Computed values

Y₃CuO₆ (P2/m)
functional: r2SCAN
volume: 13 Å³/atom

Li₂RaGeSe₄ (I-42m), +1.6% isotropic strain within the (001) plane
functional: HSE06
volume: 27 Å³/atom

CaBiSbF₈ (Cm)
functional: rVV10
volume: 16 Å³/atom

Ti₂TaMoNb₂C₆ (C2), -1% isotropic strain within the (001) plane
functional: PET-MAD-S 1.6 (machine-learned potential)
volume: 11 Å³/atom

CrNiP (P-62m)
functional: rMS-RPBEl
volume: 12 Å³/atom

ordered GaBr₀.₅Cl₀.₅ (Amm2)
functional: HSE06+D3(BJ)
remark: doubtful: it relaxed to a cell whose proportions differ from the given one's by over 8%
volume: 27 Å³/atom

ferroelectric lithium tantalate
functional: r2SCAN
volume: 11 Å³/atom
experimental value: volume 10.57 Å³/atom (293 K, diffraction)

Ti2Ni3Pd3 (C222)
functional: r2SCAN
volume: 13 Å³/atom

ordered Mg₀.₂₅Zn₀.₇₅O (I-42m), uniaxial [100] strain of +1%
functional: r2SCAN
volume: 12 Å³/atom

hexagonal lanthanum oxide (P-3m1), uniaxial [11-20] strain of +1.5%
functional: PBEsol
volume: 16 Å³/atom
experimental value: unstrained La2O3 (Ia-3): volume 18.62 Å³/atom (diffraction)

ordered Ga₀.₈₇₅Al₀.₁₂₅S (P3m1), uniaxial [11-20] strain of +0.5%
functional: r2SCAN+rVV10
volume: 22 Å³/atom

tetragonal rutile tin dioxide, +2% isotropic strain within the (100) plane
functional: TM
volume: 12 Å³/atom
experimental value: unstrained SnO2 (P42/mnm): volume 11.92 Å³/atom (diffraction)

AgAlSnS4 (I-4), -0.8% biaxial strain in the (001) plane
functional: PBEsol
volume: 23 Å³/atom

CaLa2ZrO6 (R3)
functional: optB86b-vdW
volume: 15 Å³/atom

CdZn₃Se₃Te (Pmm2), uniaxial [010] strain of +2.4%
functional: Stillinger-Weber (force field)
volume: 26 Å³/atom

MgZnPb₂As₄ (I-4)
functional: WC
volume: 28 Å³/atom